First-principles data

| Formula | Space group | Theory | Volume [Å³/atom] | observed |
|---|---|---|---|---|
| GaAlSb2 | Cm | MACE-MPA-0 (machine-learned potential) | 24.0 | - |
| 2H-copper(I) gallium oxide | - | PBE | 11.4 | CuGaO2 (R-3m): volume 11.32 Å³/atom (diffraction) |
| NiAg$_{2}$Al$_{3}$ | P4/mmm | PET-OMat-S (machine-learned potential) | 15.1 | - |
| ZnCd$_{3}$O$_{4}$ | P$\bar{4}$3m | vdW-DF | 16.4 | - |